First-principles data

Measurements on Co (Fm-3m) find a volume of 11.17 Å³/atom (diffraction). When Co (space group P6/mmm) is calculated with MACE-MPA-0 (machine-learned potential), the atomic volume is 11 Å3/atom. We ran B3PW91 on CuHg<sub>2</sub>AlS<sub>4</sub> (space group I-4) and found that its calculated largest energy gap near the Fermi level is 1.646 eV and its calculated HOMO-LUMO gap is 1.646 eV. When a (110) slab of Sc<sub>2</sub>MoMn (space group P4mm) (8.5 Å thick film) is calculated with r2SCAN, the surface formation energy is 1.5 J/m^2. We ran r2SCAN+rVV10 on a (10-10) slab of Mg<sub>2</sub>Si (space group P-62m) (18.2 Å thick film) and found that its mean density of states in a window of roughly ±0.2 eV centred on E<sub>F</sub> is 0.183 states/eV per atom. When Tl<sub>2</sub>MnSnTe<sub>4</sub> (space group I-42m) is calculated with r2SCAN+rVV10 (remark: not the ground state), the maximum atom-resolved spin moment is 4.518 Bohr magnetons. When undoped Ta2O5 (phase not stated) is measured, the band gap is 3.85 eV (crystalline). We ran r2SCAN+SOC on a bismuth-for-tantalum substitution (BiTa) in Ta<sub>2</sub>O<sub>5</sub> (space group Cmmm) (25% Bi doping) and found that its calculated largest energy gap near the Fermi level is 1.475 eV and its calculated HOMO-LUMO gap is 1.475 eV. We ran rev-vdW-DF2 on a (10-10) slab of Mg<sub>6</sub>ZnIn<sub>2</sub> (space group P-62m) (21.0 Å thick film) (remark: doubtful) and found that its mean density of states in a window of roughly ±0.2 eV centred on E<sub>F</sub> is 0.417 states/eV per atom. We ran PET-MAD-S 1.6 (machine-learned potential) on Nb<sub>4</sub>Mo<sub>5</sub> (space group I4/mmm) and found that its E<sub>f</sub> is -0.1 eV per atom. As measured, Pd4S (P-421c) has a formation enthalpy of -67 kJ/mol (298 K). We ran rev-vdW-DF2 on Pd<sub>4</sub>S (space group P-42<sub>1</sub>c) and found that its E<sub>f</sub> is -0.2 eV per atom. When a 2D sheet of orthorhombic CuGeO<sub>3</sub> (thickness of 2 layers) is calculated with HSE06+D3(BJ) (remark: not the ground state), the net magnetic moment μ is 0.2 Bohr magnetons per atom. We ran SCAN on Ti8TaW27 (space group P3m1) and found that its mean density of states in a window of roughly ±0.4 eV centred on E<sub>F</sub> is 0.714 states/eV per atom. When a (10-10) slab of Pt<sub>3</sub>Cu<sub>2</sub> (space group P-3m1) (7.0 Å thick film) is calculated with SevenNet-0 (machine-learned potential), the surface formation energy is 1.9 J/m^2.